Calculated properties

[PBEsol-1/2] tetragonal AuCsI3 perovskite, cell and ions relaxed in r2SCAN+rVV10: calculated min. direct gap = 0.61 eV; vs expt.: band gap = 1.06 eV (powder, optical absorption edge)
[HSEsol] MgBaF4 [Cmc21, orthorhombic]: calculated min. direct gap = 9.29 eV; vs expt.: optical gap = 9.5 eV (absorption onset from transmission and excitation spectra)
[r2SCANh] pyrite-type OsTe2: calculated min. direct gap = 0.67 eV
[HSE06+D3] Li2WO6Te [P21/c, monoclinic]: calculated min. direct gap = 4.85 eV
[r2SCAN0] CsSbS2 [P21/c, monoclinic]: calculated min. direct gap = 3.66 eV
[PBE0] BiAgCs2Cl6 double perovskite [Fm-3m, cubic], cell and ions relaxed in r2SCAN+rVV10: calculated min. direct gap = 4.52 eV
[GLLB-SC] CuN3 [I41/a, tetragonal], r²SCAN-relaxed geometry: calculated min. direct gap = 2.80 eV; vs expt.: band gap = 4.17 eV
[r2SCANh] PdK2Se10 [Pbam, orthorhombic]: calculated min. direct gap = 1.71 eV
[LAK] rock salt CaO, r²SCAN-relaxed geometry: calculated min. direct gap = 4.72 eV; vs expt.: smallest direct gap = 6.88 eV (NaCl type, single crystal, 2 K, direct gap at X point)
[HSE06] InBa3S4Cl [I4/mcm, tetragonal], cell and ions relaxed in r2SCAN+rVV10: calculated min. direct gap = 3.99 eV
[G₀W₀@r2SCAN] Cs2NaBiCl6 [Fm-3m], on the r2SCAN+rVV10 structure: calculated min. direct gap = 6.41 eV
[r2SCAN0] Rb4GeP4S12 [C2/c, monoclinic]: calculated min. direct gap = 4.35 eV